Computed values

crystal; symmetry; method; calculated energy gap [eV]; measured
Y₂Ti₂O₅S₂; I4/mmm; r2SCAN meta-GGA; 1.1; band gap = 1.9 eV (Ruddlesden-Popper type layered perovskite, tetragonal, powder, UV-vis diffuse reflectance spectroscopy)